* AlBP2 (P3m1), +3% uniaxial strain along [1-100]: GW (G₀W₀@PBE) calculated Eg^dir 1.738 eV
* LiMgN (F-43m): SCAN calculated Eg^dir 3.131 eV; vs measured: LiMgN (alloy, Fm-3m): band gap = 3.3 eV
* KYTe2 (R-3m): GW (G₀W₀@PBEsol) calculated Eg^dir 3.215 eV
* ScAlN2 (P4/nmm): DFT-PBE calculated Eg^dir 0.234 eV
* 2H-SiC, +1.2% uniaxial strain along [0001]: PBE0@PBE calculated Eg^dir 5.816 eV; vs measured: unstrained SiC (cubic, F-43m): smallest direct gap = 6.0 eV (300 K)
* bromargyrite (AgBr), at 8 GPa: DFT-PBE calculated Eg^dir 2.946 eV; vs measured: AgBr (phase not stated) at ambient pressure: smallest direct gap = 4.44 eV (4.2 K, exciton peak plus binding energy, optical absorption)
* zinc-blende CdS (F-43m): GW (G₀W₀@PBE) calculated Eg^dir 2.145 eV; vs measured: band gap = 2.4 eV (sphalerite)
* cubic AlP, +0.75% shear strain between [001] and [110]: DFT-HSE06 calculated Eg^dir 4.136 eV; vs measured: unstrained AlP (F-43m): smallest direct gap = 3.62 eV (experimental value from Madelung's handbook)
* MgCdS2 (P3m1): HSE06@PBE calculated Eg^dir 2.830 eV
* CdP2O6 (P-31m), on the lattice of CdAs2O6: DFT-HSE06 calculated Eg^dir 4.555 eV
* zinc-blende InP (F-43m), +1.5% biaxial strain in the (001) plane: mBJ calculated Eg^dir 1.444 eV; vs measured: unstrained InP (sphalerite, F-43m): band gap = 1.35 eV (at Γ)
* zinc-blende CdTe (F-43m): GLLB-SC calculated Eg^dir 1.435 eV; vs measured: band gap = 1.4 eV (298 K, direct)
* CaF2 (Fm-3m), -1.5% biaxial strain in the (001) plane, other dimensions held: GW (G₀W₀@PBE) calculated Eg^dir 11.04 eV; vs measured: unstrained CaF2 (Fm-3m): smallest direct gap = 12.1 eV (far-UV reflectance)
* ordered Sn0.25Si0.75 (P-4m2), +0.75% biaxial strain in the (001) plane: DFT-HSE06 calculated Eg^dir 1.059 eV
* SiSe2 (P3221): HSE06@PBE calculated Eg^dir 2.471 eV
* wurtzite ZnO (P63mc): GW (G₀W₀@PBE) calculated Eg^dir 1.958 eV; vs measured: band gap = 3.37 eV (wurtzite, bulk)
* c-BP: HSEsol calculated Eg^dir 4.343 eV; vs measured: BP (F-43m): smallest direct gap = 4.25 eV (film, photo- and electroreflectance)
* rock-salt KH: HSE06@PBE calculated Eg^dir 4.485 eV
* Ga2ScN3 (I-4m2): DFT-PBEsol calculated Eg^dir 2.407 eV
* K2S (Fm-3m): HSE06@PBE calculated Eg^dir 3.612 eV
* cubic Na2S, +2% biaxial strain in the (001) plane: vdW-DF calculated Eg^dir 2.440 eV
* CaCN2 (R-3m), on the lattice of CdCN2: HSE06@PBE calculated Eg^dir 5.792 eV
* Au2S (Pn-3m), +1% biaxial strain in the (001) plane: GW (G₀W₀@PBE) calculated Eg^dir 2.416 eV
* NaLi2Sb (Fm-3m): r²SCAN0 calculated Eg^dir 3.669 eV